rock-salt KI was studied in LAK, where its volume equals 44.0 A^3/atom. As measured, it has a volume of 43.78 Å³/atom (diffraction).
Within DFT (PBEsol), Pb2CN2Cl2 (C2/m) is found to have a volume of 20.8 A^3/atom.